Calculated properties

When rock-salt MgSe (+1.5% [110] uniaxial strain) is calculated with HSE06@PBE, the computed smallest direct gap is 3.206 eV. Experiment gives unstrained MgSe (zincblende, F-43m) a band gap of 4.0 eV. When Zn$_2$Th in P6/mmm, #191 (+1.2% [1$\bar{1}$00]/[11$\bar{2}$0] shear strain) is calculated with r²SCAN (remark: doubtful), the ⟨v$_F$⟩ is 3.422 10⁵ m/s. When MoWTe$_4$ in Cm, #8 (+1% (100) biaxial strain) is calculated with rev-vdW-DF2, the strain energy E$_s$ is 2.082 meV per atom and the direction-averaged in-plane stress σ$_{ip}$ (positive for tension) is 1.395 GPa. When SnSi$_2$O$_6$ in C2, #5 is calculated with GW (G0W0@PBE), the computed band gap is 5.94 eV. We ran LDA on TiHfPb$_2$O$_6$ in R3m, #160 (remark: doubtful: it includes the strain energy of another functional's geometry) and found that its formation energy per atom is -2.74 eV per atom. When LiMgAuSn in F-43m (on the lattice of LiMgPdSn) is calculated with GGA-PBE, the softest optical mode frequency at q = 0 (negative if unstable) is 128.3 1/cm. When wurtzite AlN (+2.4% [11$\bar{2}$0] uniaxial strain) is calculated with MEAM (force field), the atomic volume is 10.5 Å^3/atom. As measured, unstrained AlN (P63mc) has a volume of 10.43 Å³/atom (diffraction). We ran GGA-PBEsol on B2 GaNi and found that its formation energy per atom is -0.42 eV per atom. In the lab, it shows a formation enthalpy of -89.7 kJ/mol (give or take 0.02, by high-temperature direct synthesis calorimetry).